Simulation summary

Formula	Symmetry	System	Theory	Remark	Computed VBM–CBM gap [eV]	measured
HfSb2	P4/nmm, #129	[110], [001] shear strain component = +6.75%	optB88-vdW	-	0.0	-
Hf3N4	C2/m, #12	-	HSEsol	-	1.8	Hf3N4 (I-43d): band gap = 2.05 eV (soft X-ray absorption and emission spectroscopy)
IrCrTa2	P4/mmm, #123	at p = 8 GPa	HSE06	-	0.0	-
AlSc2F9	P-3m1, #164	-	EV93	-	6.6	-
ZnCd2SeSTe	Imm2, #44	-	r²SCAN+rVV10	-	1.0	-
HgLiFrS2	I-4m2, #119	[110], [001] shear strain component = +1.5%	r2SCAN	-	1.5	-
Sc2Sn	P63/mmc	-	r²SCAN+rVV10	-	0.0	-
Ca2GeO4	Fddd	-	HISS	-	6.4	-
3R-MoSSe	R3m	-0.75% biaxial strain in the (0001) plane	evGW0@PBEsol	doubtful: the step to a band edge, which was taken from another method's bands, may not hold here	1.3	MoSSe (Janus 1H monolayer, P3m1): optical gap = 1.75 eV (monolayer, 77 K, photoluminescence)
AlInCdTe4	I-4, #82	in the ZnInAlTe4 lattice	HLE17	-	1.7	-
Nb2AlB6	P6/mmm, #191	in the MgNb2B6 lattice	HSEsol	-	0.0	-
Cd4STe3	C2/m, #12	-	r2SCAN	-	0.0	-
CdZnSSe	Cm, #8	(001) biaxial strain, ε = +0.5%	HSE06	-	2.1	Cd0.5Zn0.5S0.5Se0.5 (wurtzite, P63mc): band gap = 2.43 eV (film, 300 K, optical transmission)
lithium niobite (NbLiO2)	-	(10-10) biaxial strain, ε = +2%	HISS	-	2.5	-
Hg2Cd2SeTe3	P3m1, #156	-	vdW-DF3-opt1	-	0.0	-
HfTiNbZn	P4mm	-	HSE06	-	0.0	-
BiBeNa	P6_3/mmc, #194	-	MS2	-	1.0	-
Cd2Pb4Se5Te	P-3m1, #164	(0001) biaxial strain, ε = -0.75%	WC	doubtful: the gap is so narrow that the bands may be crossed or inverted	0.1	-
Ti3S2Te4	P3m1	-	vdW-DF3-opt2	-	0.0	-
α-V2Zn2O7	-	under uniaxial strain of -0.5% in the [001] direction	r²SCAN0	-	5.3	-
Zr2TiSnS6Se2	Cm	-	LDA	-	0.0	-
Mo2ZrB2	I4/mmm, #139	-	LDA (VWN)	-	0.0	-
PbTa3	Cmcm, #63	-	r2SCAN	-	0.0	PbTa3 (Pm-3n): band gap = 0 eV (a metal, no gap)
ZnGeAs2	C2	-	SCAN	-	0.0	ZnGeAs2 (I-42d): band gap = 1.15 eV
HfGeO4	I41/a	-	HSEsol+SOC	-	6.1	-
ZnMg5TeS2Se3	P1, #1	-	HSE06	-	3.2	-
Al4InSbAs4	R3m, #160	(11-20) biaxial strain, ε = -1%	HSE06	-	1.4	-
NbTaMo4	Cmmm	+3% shear strain between [100] and [001]	r2SCAN	-	0.0	-
CdCu2GeTeSe3	Cm	on the lattice of MgCu2GeTeSe3	HSE06	-	0.9	-
PtMnO4	P-1, #2	-	r²SCAN+rVV10	-	1.2	-
NbRh3	Pm-3m	+1.5% biaxial strain in the (110) plane	r2SCAN	-	0.0	-
MgSc2CAs	P4/mmm	-	HSE06	-	0.0	-